DFT results

Experimentally, CdS (F-43m) has a highest zone-centre phonon of 246 cm⁻¹ (film, 4.1 nm, 100 K, in situ resonant Raman). wurtzite CdS in P63mc was studied in DFT (PBE) (remark: without LO-TO splitting), where its top zone-centre optical mode equals 282 cm⁻¹. Al1 Cu2 Ga1 O4 in C2/m, monoclinic (biaxially strained by -1% in the (001) plane) was studied in DFT (PBE), where its lattice parameter along the a axis equals 11.49 Å, its lattice constant b equals 2.916 Å, its lattice constant c equals 5.147 Å, its mass density equals 5.592 g/cc, its nearest-neighbor distance averaged over all atoms equals 1.886 Å and its smallest first-neighbour distance of gallium equals 1.988 Å. Within revPBE, Dy1 Y1 in P-6m2, hexagonal is found to have a net spin moment of 2.25 Bohr magnetons per atom. Within PBE+D3(BJ), Ga3 In1 Se4 in P3m1, trigonal (with the lattice vectors of InGa$_3$S$_4$) (remark: doubtful) is found to have a m$_e$* of 0.43 m0. B1 Ga1 P2 in P-4m2, tetragonal was studied in DFT (LDA), where its compression modulus equals 124 GPa. BaZrPCl in R3m was studied in PET-OMat-S (machine-learned potential), where its compression modulus equals 43 GPa. Ge1 Li2 Te6 W1 in R3, rhombohedral was studied in DFT (PBEsol), where its heat of formation equals -0.17 eV atom⁻¹. B2 Cd1 O6 Zr1 in R-3, rhombohedral (biaxially strained by +1% in the (0001) plane) was studied in HSE06@PBE, where its computed direct band gap equals 5.924 eV. Within DFT (PBEsol), Ge1 Nb2 Si1 V2 in P4mm, tetragonal is found to have a mass density of 7.306 g/cc, a nearest-neighbor distance averaged over all atoms of 2.550 Å, a lattice parameter along the a axis of 3.544 Å, a lattice constant c of 7.030 Å and an average distance from the Nb site to the atoms in its nearest-neighbour shell of 2.840 Å. Within DFT (PBE), Ag3 Li3 Sn2 in Pmm2, orthorhombic (biaxially strained by -3% in the (001) plane) is found to have a lattice parameter along the a axis of 4.635 Å, a lattice constant b of 5.951 Å, a lattice constant c of 5.167 Å, a mass density of 6.780 g/cc, a nearest-neighbor distance averaged over all atoms of 2.846 Å and a smallest first-neighbour distance of lithium of 2.822 Å. NaCuO in I4/mmm (-3.6% biaxial strain in the (001) plane, other dimensions held) was studied in DFT (PBE), where its elastic strain energy equals 20.49 meV/atom. Nb2Mo2CN3 in P3m1 was studied in PET-MAD-S 1.6 (machine-learned potential), where its average volume per atom equals 10.6 A^3/atom. Cd4Se3Te in R-3m was studied in PET-MAD-S 1.6 (machine-learned potential), where its average volume per atom equals 24.2 A^3/atom. Ge1 O6 Si2 in C2, monoclinic (+1.6% (100) biaxial strain, out-of-plane dimension fixed) was studied in DFT (PBEsol), where its m$_e$* equals 0.53 m0. Within MACE-MPA-0 (machine-learned potential), B1 La1 O6 Sc2 in R32, rhombohedral is found to have a shear modulus (VRH average) of 39.41 GPa, an E$_{VRH}$ of 106.2 GPa, a C11 of 209.2 GPa, a C12 of 117.7 GPa, a C13 of 57.99 GPa and a C33 of 174.3 GPa. Ga2 Lu1 O6 Y1 in I-42m, tetragonal was studied in PET-MAD-S 1.6 (machine-learned potential), where its average volume per atom equals 10.8 A^3/atom. F2 O5 Pb3 Sc2 in I4/mmm, tetragonal was studied in SevenNet-l3i5 (machine-learned potential), where its average volume per atom equals 15.6 A^3/atom. C1 Hf1 N1 Ti1 in Pm, monoclinic (-0.8% axial strain in the [001] direction) was studied in LAK, where its D(E) averaged from about 0.4 eV below to about 0.4 eV above E$_F$ equals 0.281 states/eV per atom. Measurements on MnSn0.166667Zn0.166667C0.333333 (alloy, Pm-3m) find a saturation moment per atom of 0.192 μB (1.8 K, isothermal magnetization M(H)). C2 Mn6 Sn1 Zn1 in P4/mmm, tetragonal was studied in DFT (PBEsol), where its net spin moment equals 0.82 Bohr magnetons per atom. Within DFT (PBE), Cl6 Cs2 Ti1 in Fm-3m, cubic (under an applied pressure of 3 GPa) is found to have a lowest ω$_{opt}$(Γ) (< 0 if imaginary) of 62.79 cm⁻¹. When unstrained Ba1 O3 Ti1 (P4mm) is measured, the electronic permittivity is 5.4. When unstrained Ba1 O3 Ti1 (orthorhombic, Amm2) is measured, the refractive index is 2.395 (at 589 nm, least principal value). Within DFT (PBEsol), Ba1 O3 Ti1 in Amm2, orthorhombic (biaxially strained by -2.4% in the (001) plane) is found to have a lowest ω$_{opt}$(Γ) (< 0 if imaginary) of 165.1 cm⁻¹, a ⟨ε$_∞$⟩ of 6.181 and a long-wavelength refractive index n$_∞$ averaged over polarisation directions of 2.486. Within optB88-vdW, Mo1 Ta6 in C2/m, monoclinic (+3% axial strain in the [010] direction) is found to have a D(E) averaged from about 0.2 eV below to about 0.2 eV above E$_F$ of 1.111 states/eV per atom. Within PBE+U, Co1 F6 Li1 V1 in P321, trigonal is found to have an average volume per atom of 11.3 A^3/atom. Within DFT (PBEsol), Mg2 Na4 S3 Se1 in Fmm2, orthorhombic (+1.5% axial strain in the [010] direction) is found to have a lattice parameter along the a axis of 8.802 Å, a lattice constant b of 9.004 Å, a lattice constant c of 12.84 Å, a mass density of 2.061 g/cc, a nearest-neighbor distance averaged over all atoms of 2.641 Å and a smallest first-neighbour distance of magnesium of 2.550 Å. zinc-blende SiSn was studied in DFT (PBE), where its average volume per atom equals 28.3 A^3/atom. Within r2SCAN+rVV10, N2 Nb1 Ta1 in Pmmn, orthorhombic (under an applied pressure of 5 GPa) is found to have a D(E) averaged from about 0.2 eV below to about 0.2 eV above E$_F$ of 0.392 states/eV per atom. When Al1 Ti1 (P4/mmm) is measured, the formation enthalpy is -17.4 kcal/mol (298 K). Al1 Ti1 in Pmm2, orthorhombic was studied in SCAN (remark: doubtful: it includes the strain energy of another functional's geometry), where its heat of formation equals -0.25 eV atom⁻¹. Experiment gives MgSe (rock salt, Fm-3m) a refractive index of 2.44 (at 589 nm). Experiment gives MgSe (rock-salt, Fm-3m) an electronic permittivity of 5.95. Within r2SCAN+D4, zinc-blende MgSe in F-43m, cubic is found to have a ⟨ε$_∞$⟩ of 4.241, a long-wavelength refractive index n$_∞$ averaged over polarisation directions of 2.059 and a signed birefringence (n$_ε$ − n$_ω$) of 0.000. O1 Zr3 in R-3c, rhombohedral was studied in DFT (r2SCAN), where its density of states at the Fermi level equals 0.325 states/eV per atom. Hf1 N3 Ta1 Zr1 in P-3m1, trigonal was studied in AM05, where its D(E) averaged from about 0.4 eV below to about 0.4 eV above E$_F$ equals 0.370 states/eV per atom. Within DFT (r2SCAN), Ba1 O6 Sr1 Zr2 in P4/mmm, tetragonal is found to have a heat of formation of -3.57 eV atom⁻¹. Ba1 Ca1 Cu2 O4 in Amm2, orthorhombic (under an applied pressure of 4 GPa) was studied in DFT (PBE), where its D(E) averaged from about 0.2 eV below to about 0.2 eV above E$_F$ equals 0.190 states/eV per atom.